Calculated properties

r2SCAN meta-GGA run on Pt2Ru (Immm) finished: bulk modulus = 269 GPa
r2SCAN meta-GGA run on SnPdS (P213) finished: bulk modulus = 104 GPa
r2SCAN meta-GGA run on Pt3PdNi4 (P4mm) finished: bulk modulus = 223 GPa
r2SCAN+rVV10 run on CuLiTe (P4/nmm) finished: bulk modulus = 45 GPa
r2SCAN meta-GGA run on TlRh2Lu (Fm-3m) finished: bulk modulus = 150 GPa
r2SCAN meta-GGA run on AgLaNaSi3 (Fmmm) finished: bulk modulus = 65 GPa
r2SCAN+U run on Ni2BaF6 (P-31m) finished: bulk modulus = 72 GPa
r2SCAN meta-GGA run on corundum-type titanium(III) oxide (R-3c) finished: bulk modulus = 231 GPa [observed: bulk modulus 206 GPa (powder, synchrotron X-ray diffraction in a diamond anvil cell)]
r2SCAN meta-GGA run on NiTaGe (Pnma) finished: bulk modulus = 218 GPa
r2SCAN+rVV10 run on WB26N27 (Cm) finished: bulk modulus = 138 GPa
r2SCAN meta-GGA run on pentavanadium trisilicide (V5Si3) (I4/mcm) finished: bulk modulus = 203 GPa
r2SCAN+rVV10 run on AlHgI4 (P-1) finished: bulk modulus = 12 GPa